In2GaP3 in Cm (P1 order) was studied in MACE-MPA-0 (machine-learned potential), where its enthalpy of formation equals -0.28 eV/atom.

Within PET-OMAD-S (machine-learned potential), a 2D slab of TaS2 (lattice fixed to that of HfS2) (remark: without LO-TO splitting) is found to have a highest-frequency Γ mode without LO–TO splitting of 312 cm⁻¹.

2H-WSSe (shear strain of +4.5% between the [1-100] and [11-20] directions) was studied in PBE+D3(BJ), where its lowest Γ-point phonon frequency excluding acoustic modes (imaginary reported as negative) equals 27.37 cm⁻¹, its mean high-frequency relative permittivity equals 12.52 and its isotropically averaged refractive index n(λ → ∞) equals 3.538.

Within PBE+U, orthorhombic MnBiKO4 in #33 is found to have an enthalpy of formation of -1.69 eV/atom.

Within DFT (PBEsol), GaN (+3.6% biaxial (11-20) strain at constant perpendicular cell length) is found to have an E_strained − E_unstrained of 38.31 meV/atom and a mean in-plane stress σ_∥ (positive = tensile) of 14.09 GPa.

trigonal PdCoGe in #156 was studied in MACE-MPA-0 (machine-learned potential), where its enthalpy of formation equals 0.00 eV/atom.

orthorhombic NiPdPtFe3 in #25 was studied in DFT (PBEsol), where its electronic DOS in a window of about ±0.2 eV centered on the Fermi energy equals 0.610 states/eV per atom, its degree of spin polarisation around E_F equals -47.23 % and its highest spin moment of any atom equals 2.897 Bohr magnetons.

Within r2SCAN+rVV10, orthorhombic BN in #42 (-3% uniaxial deformation along [010]) is found to have a V/N of 8.6 Å3/atom. In the lab, unstrained BN (F-43m) shows a volume of 5.91 Å³/atom (diffraction).

Within DFT (PBE), trigonal ordered Cd0.5Zn0.5Te in #156 (remark: doubtful) is found to have an ε_s of 12.3.

Within PW91, SnTe in Fm-3m (on the lattice of GeTe) (remark: doubtful) is found to have an electronic DOS in a window of about ±0.2 eV centered on the Fermi energy of 0.110 states/eV per atom.

cubic ordered RbBr0.75Cl0.25 in #221 was studied in DFT (PBE), where its CBM effective mass equals 0.40 m_0.

trigonal Al4TeSeS2 in #156 was studied in r2SCAN+rVV10, where its direction-averaged hole mass m_h (harmonic mean) equals 0.307 m_0.

Within DFT (PBEsol), trigonal MgGe2SnTe5 in #156 is found to have a calculated energy band gap of 0.00 eV.

cubic Laves phase LuAl2 in Fd-3m (on the lattice of ScAl2) was studied in DFT-LDA, where its electronic DOS in a window of about ±0.2 eV centered on the Fermi energy equals 0.624 states/eV per atom.

orthorhombic WNbSe4 in #65 was studied in PET-OMAD-S (machine-learned potential) (remark: without LO-TO splitting), where its highest-frequency Γ mode without LO–TO splitting equals 283 cm⁻¹.

Within DFT (PBEsol), a 2D slab of MgSnO2 (remark: doubtful) is found to have a VBM depth below vacuum of 5.50 eV.

Within DFT (r2SCAN), tetragonal HfAl2SrO6 in #121 is found to have a V/N of 10.1 Å3/atom.

Within PET-OMat-S+D3(BJ) (machine-learned potential), thortveitite-type In2Si2O7 is found to have a lowest Γ-point phonon frequency excluding acoustic modes (imaginary reported as negative) of 103.3 cm⁻¹.

Within DFT (PBEsol), rhombohedral InBPSb in #160 (at 6 GPa) (remark: without LO-TO splitting) is found to have a highest-frequency Γ mode without LO–TO splitting of 722 cm⁻¹.

Within GW (G0W0 from PBEsol), Ga3AlN4 in P-43m is found to have a calculated smallest direct gap of 3.678 eV. As measured, Ga3AlN4 (alloy, P63mc) has a band gap of 3.95 eV (film, 106 nm, 300 K, spectroscopic ellipsometry).

Within r2SCAN0, anatase TiO2 in #141 ((001) plane strained biaxially by +1.5%) is found to have a calculated smallest direct gap of 4.968 eV. In experiments on unstrained TiO2 (anatase, I41/amd), the smallest direct gap is 3.5 eV.

trigonal AlNO4 in #154 was studied in SevenNet-l3i5+D3(BJ) (machine-learned potential) (remark: without LO-TO splitting), where its highest-frequency Γ mode without LO–TO splitting equals 1092 cm⁻¹.

Within DFT (PBEsol), trigonal AlGa2As3 in #156 ((0001) plane strained biaxially by +0.8%) (remark: without LO-TO splitting) is found to have a highest-frequency Γ mode without LO–TO splitting of 360 cm⁻¹.

Within DFT (PBEsol), orthorhombic ordered In0.5Ga0.5As in #39 (-1.5% uniaxial deformation along [001]) is found to have an E_strained − E_unstrained of 0.956 meV/atom and a uniaxial stress σ (positive in tension) of -0.771 GPa.